Calculated properties

[PBE] InGaZnO4 (R3m), -1.5% biaxial strain in the (0001) plane: electron band mass = 0.19 m0 [experiment: unstrained InGaZnO4 (amorphous): electron mass = 0.34 m_e]
[PW91+U] tetragonal SrFe2ZrO6 (P4/mmm, #123), under 12 GPa: DOS within ~0.2 eV of EF = 0.384 states/eV per atom, DOS spin polarization near EF = -53.82 %, maximum local spin moment = 3.578 Bohr magnetons
[PET-MAD-S 1.6 (machine-learned potential)] trigonal AuBiAsF (P3m1, #156) (remark: doubtful: it includes the strain energy of another functional's geometry): ΔEf = -0.46 eV atom⁻¹
[PET-OMat-S (machine-learned potential)] tetragonal SrTi2SnO6 (P4/mmm, #123): volume per atom = 12.3 A^3/atom
[optB88-vdW] α-alumina, -3.6% equibiaxial strain in (0001), other strain components zero: mh* (harmonic average over directions) = 1.284 m0, strain energy Es = 43.73 meV/atom, average in-plane stress (σxx + σyy)/2 (tensile > 0) = -23.80 GPa
[PBEsol] orthorhombic FeCo2Ni (Pmm2, #25): volume per atom = 10.5 A^3/atom
[GW (G₀W₀@PBE)] antifluorite sodium telluride, uniaxial strain ε = +2.4% along [111]: calculated Eg^dir = 3.281 eV
[PBE] orthorhombic Ga4P3As (Amm2, #38), under 6 GPa: lowest zone-center optical phonon frequency (negative if imaginary) = 60.72 cm^-1, relative permittivity εr (electronic contribution, averaged over directions) = 10.68, zero-frequency electronic refractive index (directional average) = 3.268
[PET-OMAD-S (machine-learned potential)] rocksalt lanthanum phosphide (Fm-3m, #225): G_Hill = 20.14 GPa, E_Hill = 54.96 GPa, elastic stiffness constant C11 = 151.6 GPa, elastic stiffness constant C12 = 25.64 GPa, elastic stiffness constant C44 = 7.02 GPa
[HSE06@PBE] orthorhombic zinc germanium nitride, +2% equibiaxial strain in (001), other strain components zero: calculated electronic band gap = 2.74 eV [experiment: unstrained ZnGeN2 (beta-NaFeO2-type orthorhombic, Pna21): band gap = 3.4 eV (powder, UV-vis diffuse reflectance)]
[LDA] monoclinic SnGe3S4 (Pm, #6): mh* (harmonic average over directions) = 0.431 m0
[PBE] rhombohedral CrNbCSi (R3m, #160): DOS within ~0.2 eV of EF = 0.675 states/eV per atom, mean Fermi velocity ⟨vF⟩ = 3.001 10⁵ m/s, DOS spin polarization near EF = 4.51 %, maximum local spin moment = 1.802 Bohr magnetons
[HSEsol] Pb3ZrTi2O9 (Cmm2), +4.5% shear strain between [010] and [100]: calculated Eg^dir = 4.069 eV
[LDA] hexagonal In2GaAlO6 (P-6m2, #187), uniaxial strain ε = -3% along [11-20]: volume per atom = 10.8 A^3/atom
[PBEsol] orthorhombic GaVS4 (Cmmm, #65), under 5 GPa: volumetric change = -4.962 %
[rigid-ion Morse (force field)] Sr2ZrO4 (Pbam), +1% biaxial strain in the (010) plane: strain energy Es = 1.586 meV/atom, average in-plane stress (σxx + σyy)/2 (tensile > 0) = 1.639 GPa